At the DFT-HSE06 level, Ag2CuTaTe4 (P-42m, no. 111) (external pressure of 1.5 GPa) shows a mean atomic volume of 30 Å3/atom. At the DFT-PBEsol level, AgGaSe2 (R-3m) shows a mean atomic volume of 20 Å3/atom. Experimentally, AgGaSe2 (I-42d) has a volume of 24.26 Å³/atom (diffraction). At the DFT (LDA) level, S (Cmcm) (at 2 GPa) shows a mean atomic volume of 20 Å3/atom. As measured, S (Fddd) at ambient pressure has a volume of 25.32 Å³/atom (diffraction). According to DFT-HSE06, Sr6AgN (C2/m, no. 12) has a mean atomic volume of 41 Å3/atom.